First-principles data

* NiNbO4 in P2/c, monoclinic, (001) surface plane, slab thickness = 9.9 Å: DFT-PBEsol ionization potential 7.00 eV
* RuMo3Si8 in Cmmm, orthorhombic, neutral silicon-site vacancy (next to 3 Mo, 1 Ru and 4 Si), supercell of 24 atoms: DFT-PBEsol mean outward shift of the defect site's first shell of neighbours -0.011 Å, largest shift of a host atom 0.156 Å
* ordered ZnS0.25Se0.5Te0.25 in P3m1, trigonal, (11-20) surface plane, slab thickness = 10.0 Å: DFT-PBEsol electron affinity 3.69 eV
* ordered W0.5Mo0.5Si2, (100)-oriented film, t_film ≈ 8 Å, surface ∥ parent {001}_tet: optB86b-vdW density of states within about 0.2 eV of the Fermi level 0.544 states/eV per atom
* potassium fluorosilicate, (110)-oriented film, around 12 angstroms thick, outermost fluorine swapped out for bromine: DFT-HSE06 calculated band gap 2.77 eV
* cobalt antimony sulfide in P2_13, cubic, (001) surface plane, slab thickness = 11.7 Å: LAK electron affinity 4.44 eV
* germanium monoxide in P4/nmm, tetragonal, two-dimensional (2D) nanosheet, 3-layer slab: GLLB-SC mean electron effective mass 0.40 electron masses
* Al2NP in R3m, rhombohedral, neutral hydrogen in an interstitial position, supercell size: 28 atoms, reference: pure elements: DFT-PBEsol formation energy 0.66 eV
* Ga2AlNAs2 in I-4m2, tetragonal: DFT-HSE06 calculated band gap 0.60 eV
* ordered MoS0.25Se1.75 in Cm, monoclinic, two-dimensional (2D) nanosheet, 1L nanosheet: rev-vdW-DF2 (remark: doubtful) electron affinity 4.01 eV
* rock salt lead telluride, (001) surface plane, slab thickness = 16.1 Å: DFT-r2SCAN ionization potential 4.76 eV [experiment: PbTe (Fm-3m): ionisation energy 5 eV (photoemission threshold)]
* HfSnSi2O8 in I-4m2, tetragonal: DFT-HSE06 (remark: doubtful: it includes the strain energy of another functional's geometry) energy of mixing from HfSiO4 and SnSiO4 in the I41/amd structure -2.961 meV/atom
* hcp titanium, (0001) surface plane, slab thickness = 9.2 Å: DFT-PBEsol density of states within about 0.2 eV of the Fermi level 1.666 states/eV per atom
* Ba2SrZr3O9 in P-3m1, trigonal: rigid-ion Morse (force field) volume 14.6 Å³ per atom
* ordered Sc0.75In0.25N in C2/m, monoclinic, germanium incorporated on the indium sublattice, site fraction 1/4: optB88-vdW calculated widest gap near the Fermi level 0.830 eV, calculated gap between filled and empty levels 0.000 eV
* RbBS3 in P2_1/c, monoclinic: PET-MAD-S 1.6+D3(BJ) (machine-learned potential) formation energy -0.95 eV per atom
* MnHgSe2 in Cm, monoclinic, chromium incorporated on the manganese sublattice, site fraction 1/8: DFT-PBE (remark: doubtful: the moment doesn't fit the electron count, so bands are partly filled on this k-mesh) net spin moment of the cell 1.111 μB, largest spin moment on one atom 4.101 μB
* Ni2MnGa in I4/mmm, tetragonal, (100) surface plane, slab thickness = 7.5 Å: DFT-PBEsol mean distance to the nearest neighbour 2.443 Å, distance between the film's outermost nuclei 5.791 Å, shortest distance between two atoms 2.367 Å
* zinc blende gallium nitride: DFT-PBEsol longitudinal speed of sound in a polycrystal 7.342 km/s, transverse speed of sound in a polycrystal 4.170 km/s, elastic Debye temperature 613.9 K [experiment: GaN (P63mc): longitudinal speed of sound 7.799 km/s (single crystal, average of measured single-crystal elastic constants), transverse speed of sound 4.444 km/s (single crystal, average of measured single-crystal elastic constants); GaN (wurtzite, P63mc): Debye temperature 600 K]
* silicon diphosphide in Pbam, orthorhombic, two-dimensional (2D) nanosheet, 2-layer slab: PBE+D3(BJ) cleavage energy 0.46 J/m²
* TiAl in P-6m2: revTPSS density of states within about 0.4 eV of the Fermi level 1.050 states/eV per atom
* Ta2Se in P4/nmm, tetragonal, (100) surface plane, slab thickness = 8.4 Å: DFT-PBE density of states within about 0.2 eV of the Fermi level 1.050 states/eV per atom
* InGaNSb in P3m1, Sn substituting for Ga, 11.1% Sn: DFT-PBEsol density of states within about 0.4 eV of the Fermi level 0.241 states/eV per atom
* alpha-zinc thioaluminate: DFT-PBEsol static dielectric constant 11.0
* Li2Ag in R3m, rhombohedral, (11-20) surface plane, slab thickness = 5.9 Å: MACE-MPA-0 (machine-learned potential) surface energy 0.56 J/m²
* GaTeCl in Pnnm, orthorhombic, two-dimensional (2D) nanosheet, 3-layer slab: HSE06+D3(BJ)-ATM ionization potential 7.11 eV
* B20 cobalt monogermanide, (001) surface plane, slab thickness = 7.0 Å: DFT-PBE mean distance to the nearest neighbour 2.360 Å, distance between the film's outermost nuclei 5.518 Å, shortest distance between two atoms 2.326 Å
* yttria in Pccn, orthorhombic, (010) surface plane, slab thickness = 12.1 Å: DFT-PBE (remark: doubtful: it includes the strain energy of another functional's geometry) surface energy 0.42 J/m² [experiment: Y2O3 (cubic, Ia-3): mean surface energy 1.66 J/m² (surface enthalpy)]
* alpha-TiCl3 in R-3, sheet, 1 layer: PBE+D3(BJ) mean distance to the nearest neighbour 2.415 Å, height between the outermost atoms 2.830 Å, lattice constant a 5.950 Å
* PtPdSi2 in Pmn2_1, orthorhombic, antimony incorporated on the silicon sublattice (site 2 of 2), 6.25% Sb doping: DFT-PBE density of states within about 0.4 eV of the Fermi level 0.295 states/eV per atom
* FeNiB2 in Pmn2_1, orthorhombic, neutral boron-site vacancy (next to 2 B, 3 Fe and 4 Ni), supercell size: 32 atoms, reference: pure elements: DFT-PBE formation energy 0.93 eV
* anhydrite II (calcium sulfate): DFT-PBEsol formation energy -2.33 eV per atom [experiment: formation enthalpy -1434.1 kJ/mol, or -2.4772 eV/atom (orthorhombic, 298 K)]